Q: What does rVV10 give for C$_{20}$H$_{18}$N$_{4}$ (space group P$\bar{1}$)?
A: The volume per atom is 9.3 Å^3/atom.
As measured, it has a volume of 9.66 Å³/atom (110 K, diffraction).

Task: estimate the optPBE-vdW result for HgZn4S3Se2 (space group Imm2).
Answer: volume per atom 23.1 Å^3/atom

Task: estimate the PBEsol result for ordered Sn$_{0.25}$Ge$_{0.75}$O$_{2}$ (space group C2/m).
Answer: volume per atom 10.1 Å^3/atom

Task: estimate the MS0 result for RaSr$_{2}$Hg$_{6}$As$_{6}$ (space group P$\bar{3}$1m).
Answer: volume per atom 26.9 Å^3/atom